compound, space group, case, method, remark, result, measured
NaCl-type strontium sulphide, -, -, GW (G0W0@LDA), -, calculated band gap E_g 4.15 eV, "band gap = 4.32 eV (an indirect gap, at an unstated temperature)"
InWO3, Pm-3m, +0.75% uniaxial strain along [001], GGA-PBEsol, without LO-TO splitting, highest Γ-point phonon frequency 489 1/cm, -